Simulation summary

Crystal & Space group & System & Method & Remark & Result & experimental value \\
\hline
hcp Ru & - & +3% [0001] uniaxial strain & GFN1-xTB (tight binding) & - & E_strain 16.08 meV per atom; uniaxial stress (tension positive) 11.19 GPa & - \\
C1 Hf2 N4 & P-3m1 & - & WC & - & calculated Eg (direct) 2.692 eV & - \\
O3 Sr2 Zn1 & Immm & - & PBEsol & - & harmonic average of the effective mass of holes over crystal directions 1.568 m₀; G_Hill 50.50 GPa; VRH Young's modulus 129.9 GPa; νH 0.286; isotropic aggregate VP 5.564 km s⁻¹ & - \\
ordered GaTe0.5Se0.5 & P-6m2 & - & optPBE-vdW & - & G_Hill 14.64 GPa; VRH Young's modulus 36.38 GPa; elastic stiffness constant C11 71.42 GPa; elastic stiffness constant C12 17.45 GPa; elastic stiffness constant C13 9.15 GPa; elastic stiffness constant C33 25.57 GPa & - \\
Al5 Co2 Ru3 & P4/mmm & - & PBEsol & - & formation enthalpy -0.61 eV/atom & - \\
S2 Sn1 & Fd-3m & - & LAK & - & V/N 24.1 Å3/atom & - \\
Br2 Mo1 O2 & Cc & - & rVV10 & without LO-TO splitting & highest optical phonon frequency at Γ 886 1/cm & - \\
Bi1 Hg1 Na1 Sr1 & F-43m & - & r2SCAN & - & formation enthalpy -0.72 eV/atom & - \\
Bi1 Mg2 Sb1 Sr1 & P3m1 & - & PET-OMAD-S (machine-learned potential) & - & elastic stiffness constant C44 26.49 GPa; νH 0.239; isotropic aggregate VP 3.597 km s⁻¹; polycrystalline transverse sound velocity 2.107 km s⁻¹; Debye temperature from elastic constants 222.8 K & - \\
Co1 Mo6 W1 & C2/m & - & rev-vdW-DF2 & not the ground state & magnetization M 0.22 μB per atom & - \\
Ge1 Li1 N1 & P63mc & - & vdW-DF3-opt1 & - & V/N 12.0 Å3/atom & - \\
C3 N1 Ti4 V4 & I4mm & - & r2SCAN & - & formation enthalpy -0.87 eV/atom & - \\
ScAl5N6 & P-4m2 & - & DD-RSH-CAM & - & calculated Eg (direct) 4.750 eV & - \\
Mo3 Ta1 & Immm & - & HSE06 & - & calculated electronic band gap 0.00 eV & - \\
Rh2CuSi & Immm & - & HSE06 & - & calculated electronic band gap 0.00 eV & - \\
F1 La1 Se1 & P4/nmm & lattice fixed to that of YSeF & HSE06 & - & calculated Eg (direct) 1.282 eV & unstrained F1 La1 Se1 (P4/nmm): band gap = 2.2 eV \\
Ba2IrZnN & P4/mmm & -1% uniaxial strain along [110] & HISS & - & lowest zone-center optical phonon frequency (negative if imaginary) 29.41 1/cm & - \\
BaIrSnO6 & P312 & - & MACE-MPA-0 (machine-learned potential) & not the ground state & elastic stiffness constant C44 26.41 GPa; νH 0.344; isotropic aggregate VP 4.287 km s⁻¹; polycrystalline transverse sound velocity 2.093 km s⁻¹; Debye temperature from elastic constants 275.0 K & - \\
As2 Se3 & C2/m & - & rev-vdW-DF2 & - & calculated electronic band gap 0.55 eV & As2 Se3 (amorphous): optical gap = 1.76 eV (300 K, liquid quenched) \\
Mo2 W5 & R-3m & lattice fixed to that of Ti2W5 & r2SCAN & - & mean nearest-neighbour (NN) spacing 2.732 Å; mean bond length between the Mo site and its 14 nearest neighbours 2.922 Å & - \\
Cs2CoCl6 & Fm-3m & - & r2SCAN & - & largest on-site spin moment 0.844 μ_B & - \\
Ag3In2I5 & C2/m & - & r2SCAN & doubtful & harmonic average of the effective mass of holes over crystal directions 0.701 m₀ & - \\
ordered Mg0.4Cd0.6Se & R-3m & - & optB88-vdW & - & V/N 23.0 Å3/atom & - \\
Ge2 La1 Rh1 Zn1 & I-4m2 & - & rSCAN & - & calculated electronic band gap 0.00 eV & - \\
F8 Sr1 Y2 & C2/m & - & rev-vdW-DF2 & - & electron effective mass 0.86 m₀ & - \\
SiGe & Pmma & - & GFN1-xTB (tight binding) & - & V/N 23.1 Å3/atom & - \\
Pt4S2SeOTe4 & Cm & - & HSE06 & - & calculated electronic band gap 0.00 eV & - \\
B2 Ca1 O3 S3 Zr1 & P1 & - & r2SCAN & - & formation enthalpy -2.18 eV/atom & - \\
FrYSe2 & R-3m & - & r2SCAN & without LO-TO splitting & highest optical phonon frequency at Γ 202 1/cm & - \\
Al5 Ir4 Rh1 & P4/m & - & r2SCAN & - & density ρ 12.51 g/cm³; mean nearest-neighbour (NN) spacing 2.583 Å; lattice parameter a 6.694 Å; cell length c 2.982 Å; mean bond length between the Ir site and its 8 nearest neighbours 2.593 Å & - \\
Hf1 Pt1 Se6 Sn1 & R3 & under an applied pressure of 1.5 GPa & rVV10 & without LO-TO splitting & highest optical phonon frequency at Γ 211 1/cm & - \\
Sn1 Te4 Ti1 & P3m1 & (0001) biaxial strain, ε = -1.5% & r2SCAN+SOC & - & DOS within ~0.2 eV of EF 0.432 states/eV per atom & - \\